Computed values

Within HSE06, Sc2HfAu (space group P4/mmm) is found to have an elastic constant C13 of 70.73 GPa, an elastic constant C33 of 136.6 GPa, an elastic constant C44 of 69.26 GPa, a Poisson's ratio (Hill average) of 0.265, a longitudinal speed of sound in a polycrystal of 4.245 km/s and a transverse speed of sound in a polycrystal of 2.402 km/s. NiAs-type aluminum arsenide (space group P6_3/mmc) was studied in AM05 (remark: without LO-TO splitting), where its highest zone-center phonon equals 394 cm-1. Measurements on AlAs (zinc blende, F-43m) find a highest zone-centre phonon of 363 cm⁻¹ (Raman). HfNbMo6 (space group P4/mmm) was studied in PET-OMat-S (machine-learned potential), where its formation energy equals -0.05 eV/atom. Within PET-OMat-S (machine-learned potential), BaCu2In (space group R-3m) is found to have a shear modulus (Hill average) of 15.05 GPa, a Young's modulus (Hill average) of 40.55 GPa, an elastic constant C11 of 82.96 GPa, an elastic constant C12 of 49.10 GPa, an elastic constant C13 of 20.50 GPa and an elastic constant C33 of 64.54 GPa. TiZrZn2 (space group Fm-3m) was studied in PBEsol (remark: without LO-TO splitting), where its highest zone-center phonon equals 229 cm-1. Ca2PtAu3 (space group R-3m) was studied in LDA, where its density of states within about 0.2 eV of the Fermi level equals 0.448 states/eV per atom. Ga4AlAs5 (space group I-4) was studied in PET-OMAD-S (machine-learned potential), where its lowest optical phonon at the zone centre (negative if imaginary) equals 83.07 cm⁻¹, its mean lattice thermal conductivity at 300 K equals 23.77 W/(m K), its lattice thermal conductivity across the c axis at 300 K equals 24.13 W/(m K), its lattice thermal conductivity along the c axis at 300 K equals 23.05 W/(m K) and its mean lattice thermal conductivity at 300 K with a single isotope of each element equals 24.03 W/(m K). In5As2Sb3 (space group Imm2) was studied in PET-OMAD-S (machine-learned potential), where its formation energy equals -0.11 eV/atom. Within r2SCAN, La2Ni2Zn (space group Immm) is found to have a formation energy of -0.32 eV/atom. Mg4ZnHgO6 (space group C2/m) was studied in BEEF-vdW, where its electron effective mass equals 0.26 m_e. Within PBEsol, Mg2Si2GeO8 (space group C2) is found to have a volume of 9.5 Å³/atom. Within rVV10, SnMo4S3Se7 (space group P3m1) is found to have a volume of 21.4 Å³/atom. Within HSE06, Co2AlSi2 (space group P-3m1) (+0.75% equibiaxial strain in (10-10)) is found to have a lowest optical phonon at the zone centre (negative if imaginary) of 226.5 cm⁻¹. Al5AsSb4 (space group Imm2) was studied in PBEsol, where its lowest optical phonon at the zone centre (negative if imaginary) equals 53.67 cm⁻¹. Within optB88-vdW, P-Ti3AlC is found to have a volume of 14.7 Å³/atom. Within HSE06, In3P2N (space group Imm2) (remark: doubtful: it includes the strain energy of another functional's geometry) is found to have a formation energy of -0.10 eV/atom. Within LDA, TiRhIrIn (space group F-43m) is found to have a density of states within about 0.2 eV of the Fermi level of 0.932 states/eV per atom and a mean Fermi velocity of 2.564 10⁵ m/s. K2LiAlH6 (space group Fm-3m) was studied in LDA (remark: without LO-TO splitting), where its highest zone-center phonon equals 1507 cm-1. SrCo2As2 (space group I4/mmm) was studied in BEEF-vdW, where its volume equals 18.6 Å³/atom. beta-tellurium trioxide (external pressure of 6 GPa) was studied in r2SCAN (remark: without LO-TO splitting), where its highest zone-center phonon equals 883 cm-1. SrCaO4 (space group C2) (-1.5% biaxial strain in the (001) plane) was studied in r2SCAN, where its energy relative to the unstrained cell equals 3.312 meV/atom and its mean in-plane stress, positive in tension equals -2.366 GPa. B3 magnesium selenide (+2.25% equibiaxial strain in (111)) was studied in r2SCAN (remark: without LO-TO splitting), where its highest zone-center phonon equals 265 cm-1. NbSnPt2Se8 (space group P2/m) was studied in rVV10, where its bulk modulus equals 42 GPa. Within LDA, TiTaAl2 (space group Cmmm) is found to have a density of states within about 0.2 eV of the Fermi level of 0.636 states/eV per atom and a mean Fermi velocity of 4.160 10⁵ m/s. Within MACE-MPA-0 (machine-learned potential), BaCu4Sb2 (space group Cmmm) is found to have a lowest optical phonon at the zone centre (negative if imaginary) of -28.33 cm⁻¹. Within PET-MAD-S 1.6 (machine-learned potential), SiGe4C (space group P3m1) is found to have a volume of 18.7 Å³/atom. Within r²SCAN+rVV10+SOC, Hg2SeTe (space group P3m1) is found to have a volume of 31.5 Å³/atom. Within HSE06, rhombohedral Al4C3 (space group R-3m) (-3% uniaxial strain along [1-100]) is found to have a computed band gap of 1.77 eV. Measurements on unstrained Al4C3 (R-3m) find a band gap of 2.0 eV (approximate value). Within PBEsol, InGa3PSb3 (space group Pmm2) is found to have a volume of 27.6 Å³/atom. InAl3P4 (space group Pmm2) (on the lattice of InAl3As4) was studied in r2SCAN, where its computed smallest direct gap equals 1.981 eV. CaMg2Sb2O8 (space group P-3) was studied in DD-RSH-CAM, where its computed smallest direct gap equals 6.612 eV. Ag4Sn2Se3STe2 (space group P1) was studied in LDA, where its volume equals 27.3 Å³/atom.